Computed values

ordered Sn$_{0.1}$Si$_{0.4}$Ge$_{0.5}$ (I$\bar{4}$m2), (001) plane strained biaxially by -3.6%
functional: GFN1-xTB (tight binding)
remark: without LO-TO splitting
maximum zone-center phonon frequency (no LO-TO splitting): 365 cm⁻¹

HfTiNbVN$_4$ (P2/m)
functional: PET-OMat-S (machine-learned potential)
remark: without LO-TO splitting
maximum zone-center phonon frequency (no LO-TO splitting): 628 cm⁻¹

Al$_6$N$_5$P (P3m1)
functional: PET-OMAD-S (machine-learned potential)
remark: without LO-TO splitting
maximum zone-center phonon frequency (no LO-TO splitting): 814 cm⁻¹

CsTlIF$_2$ (Imm2)
functional: GGA-PBE
remark: without LO-TO splitting
maximum zone-center phonon frequency (no LO-TO splitting): 324 cm⁻¹

ordered Zr$_{0.5}$Ti$_{0.5}$O$_2$ (P2/c)
functional: PET-OMat-S (machine-learned potential)
remark: without LO-TO splitting
maximum zone-center phonon frequency (no LO-TO splitting): 778 cm⁻¹
experiment: Zr0.5Ti0.5O2 (zirconium titanate, Zr/Ti disordered, Pbcn): highest zone-centre phonon 790 cm⁻¹ (powder, Raman spectroscopy)

Cu$_2$AgAl$_2$ (R$\bar{3}$m)
functional: EAM (force field)
remark: without LO-TO splitting
maximum zone-center phonon frequency (no LO-TO splitting): 258 cm⁻¹

Sc$_2$BiAlO$_6$ (P$\bar{6}$m2)
functional: SevenNet-0 (machine-learned potential)
remark: without LO-TO splitting
maximum zone-center phonon frequency (no LO-TO splitting): 836 cm⁻¹

TiO$_2$ (P4$_2$/nmc), at 8 gigapascals
functional: GFN1-xTB (tight binding)
remark: doubtful: it relaxed to a cell whose proportions differ from the given one's by over 8%; without LO-TO splitting
maximum zone-center phonon frequency (no LO-TO splitting): 665 cm⁻¹
experiment: TiO2 (rutile, P42/mnm) at ambient pressure: highest zone-centre phonon 826 cm⁻¹ (single crystal, B2g mode)

2H delafossite CuAlO$_2$, (0001) plane strained biaxially by -2.4%
functional: rigid-ion Morse (force field)
remark: without LO-TO splitting
maximum zone-center phonon frequency (no LO-TO splitting): 1002 cm⁻¹
experiment: unstrained CuAlO2 (delafossite, R-3m): highest zone-centre phonon 767 cm⁻¹ (powder, Raman spectroscopy)

Heusler LuCu2In (Fm-3m), at 5 GPa
functional: GGA-PBEsol
remark: without LO-TO splitting
maximum zone-center phonon frequency (no LO-TO splitting): 191 cm⁻¹

HfSSe (P3m1), -4.5% uniaxial deformation along [0001]
functional: PBE+D3(BJ)
remark: without LO-TO splitting
maximum zone-center phonon frequency (no LO-TO splitting): 306 cm⁻¹

RbInZr$_2$O$_6$ (I$\bar{4}$2m), at 2 gigapascals
functional: revPBE
remark: without LO-TO splitting
maximum zone-center phonon frequency (no LO-TO splitting): 751 cm⁻¹

Sr2BiTaO6 (P4/mmm)
functional: SevenNet-0 (machine-learned potential)
remark: without LO-TO splitting
maximum zone-center phonon frequency (no LO-TO splitting): 731 cm⁻¹

ordered GeS$_{1.5}$Se$_{0.5}$ (P3m1), same cell size and shape as Sn$_2$S$_3$Se
functional: MACE-MPA-0+D3(BJ) (machine-learned potential)
remark: without LO-TO splitting
maximum zone-center phonon frequency (no LO-TO splitting): 292 cm⁻¹

ordered W$_{0.5}$Mo$_{0.5}$SSe (Pm)
functional: GFN1-xTB (tight binding)
remark: without LO-TO splitting
maximum zone-center phonon frequency (no LO-TO splitting): 394 cm⁻¹

HfW$_2$VO$_8$ (P$\bar{4}$m2)
functional: PET-OMat-S (machine-learned potential)
remark: doubtful: it relaxed to a cell whose proportions differ from the given one's by over 8%; without LO-TO splitting
maximum zone-center phonon frequency (no LO-TO splitting): 636 cm⁻¹

ordered BaZr$_{0.5}$Ti$_{0.5}$O$_3$ (Fm$\bar{3}$m)
functional: GGA-PBE
remark: without LO-TO splitting
maximum zone-center phonon frequency (no LO-TO splitting): 748 cm⁻¹

GaAlN2 (P4/mmm), on the lattice of ScAlN2
functional: r²SCAN
remark: without LO-TO splitting
maximum zone-center phonon frequency (no LO-TO splitting): 562 cm⁻¹

TiTaRu2 (P4/mmm)
functional: GGA-PBE
remark: without LO-TO splitting
maximum zone-center phonon frequency (no LO-TO splitting): 264 cm⁻¹

Cs$_2$LiBiI$_6$ (P4/mmm)
functional: GGA-PBEsol
remark: without LO-TO splitting
maximum zone-center phonon frequency (no LO-TO splitting): 189 cm⁻¹

hcp Ir, at 10 gigapascals
functional: MEAM (force field)
remark: without LO-TO splitting
maximum zone-center phonon frequency (no LO-TO splitting): 290 cm⁻¹

monoclinic NiP2 (C2/c), -0.8% biaxial strain in the (100) plane
functional: LDA
remark: without LO-TO splitting
maximum zone-center phonon frequency (no LO-TO splitting): 489 cm⁻¹

NaAlSi (P4/nmm), (001) plane strained biaxially by +1.5%
functional: LDA
remark: without LO-TO splitting
maximum zone-center phonon frequency (no LO-TO splitting): 395 cm⁻¹

Al4TeSeS2 (Pm)
functional: PET-OMat-S (machine-learned potential)
remark: without LO-TO splitting
maximum zone-center phonon frequency (no LO-TO splitting): 444 cm⁻¹

YAuO$_2$ (P6$_3$/mmc), +3% equibiaxial strain in (0001), other strain components zero
functional: GGA-PBE
remark: without LO-TO splitting
maximum zone-center phonon frequency (no LO-TO splitting): 621 cm⁻¹

ordered In$_{0.25}$Ga$_{0.75}$Te$_{0.25}$Se$_{0.75}$ (P3m1), +1.5% equibiaxial strain in (0001), other strain components zero
functional: r²SCAN+rVV10
remark: without LO-TO splitting
maximum zone-center phonon frequency (no LO-TO splitting): 291 cm⁻¹

ordered W$_{0.5}$Mo$_{0.5}$S$_{1.5}$Se$_{0.5}$ (P3m1), +2% equibiaxial strain in (0001), other strain components zero
functional: PBE+D3(BJ)
remark: without LO-TO splitting
maximum zone-center phonon frequency (no LO-TO splitting): 434 cm⁻¹

ordered Ta$_{0.5}$Nb$_{0.5}$As (Imm2)
functional: optB88-vdW
remark: without LO-TO splitting
maximum zone-center phonon frequency (no LO-TO splitting): 263 cm⁻¹

CuPt-ordered In$_{0.5}$Ga$_{0.5}$Sb
functional: PET-MAD-S 1.6 (machine-learned potential)
remark: without LO-TO splitting
maximum zone-center phonon frequency (no LO-TO splitting): 204 cm⁻¹

CaHgOS (P6$_3$mc), (0001) plane strained biaxially by -0.8%
functional: r²SCAN
remark: without LO-TO splitting
maximum zone-center phonon frequency (no LO-TO splitting): 532 cm⁻¹

SrPt$_2$BiP (I4mm)
functional: PET-OMat-S (machine-learned potential)
remark: without LO-TO splitting
maximum zone-center phonon frequency (no LO-TO splitting): 224 cm⁻¹

YAlO$_3$ (R32), +2.4% uniaxial deformation along [1$\bar{1}$00]
functional: MACE-MPA-0 (machine-learned potential)
remark: without LO-TO splitting
maximum zone-center phonon frequency (no LO-TO splitting): 669 cm⁻¹